TiAgAl2 (P4/mmm) / PET-OMat-S (machine-learned potential) / elastic modulus C$_{44}$ 67.01 GPa / VRH Poisson's ratio 0.274 / speed of sound (longitudinal, polycrystalline) 5.798 km/s / aggregate shear-wave velocity V$_{S}$ 3.237 km/s / Debye temperature from elastic constants 423.6 K
C1 Hf1 N4 Zr4 (R3m) / PET-MAD-S 1.6 (machine-learned potential) / elastic modulus C$_{44}$ 168.0 GPa / VRH Poisson's ratio 0.222 / speed of sound (longitudinal, polycrystalline) 6.925 km/s / aggregate shear-wave velocity V$_{S}$ 4.137 km/s / Debye temperature from elastic constants 591.1 K
rock-salt TaC (Fm-3m) / AM05 / elastic modulus C$_{44}$ 184.0 GPa / VRH Poisson's ratio 0.230 / speed of sound (longitudinal, polycrystalline) 6.707 km/s / aggregate shear-wave velocity V$_{S}$ 3.970 km/s / Debye temperature from elastic constants 590.2 K [expt.: C44 153 GPa (B1, single crystal, ultrasonics), Poisson's ratio 0.24 (experiment of Brown et al. 1966), Debye temperature 459 K (NaCl type, 298 K, diffraction, X-ray Debye-Waller factors)]
Sr3PBi (P-6m2) / PET-OMat-S (machine-learned potential) / elastic modulus C$_{44}$ 8.63 GPa
Ga6 Na1 Sr1 (P4/mmm) / MACE-MPA-0 (machine-learned potential) / elastic modulus C$_{44}$ 24.55 GPa / VRH Poisson's ratio 0.277 / speed of sound (longitudinal, polycrystalline) 3.405 km/s / aggregate shear-wave velocity V$_{S}$ 1.893 km/s / Debye temperature from elastic constants 225.4 K
Mo1 O6 Te1 (P4/mmm) / PET-MAD-S 1.6 (machine-learned potential) / elastic modulus C$_{44}$ 72.81 GPa
Ni1 Si1 Ta1 (F-43m) / DFT (LDA) / elastic modulus C$_{44}$ 88.53 GPa / VRH Poisson's ratio 0.327 / speed of sound (longitudinal, polycrystalline) 5.706 km/s / aggregate shear-wave velocity V$_{S}$ 2.895 km/s / Debye temperature from elastic constants 397.2 K
Ge3 Si2 Sn1 (P3m1) / PET-OMat-S (machine-learned potential) / elastic modulus C$_{44}$ 35.00 GPa / VRH Poisson's ratio 0.231 / hardness (Vickers, empirical estimate) 5.867 GPa / speed of sound (longitudinal, polycrystalline) 4.995 km/s / aggregate shear-wave velocity V$_{S}$ 2.956 km/s / Debye temperature from elastic constants 335.9 K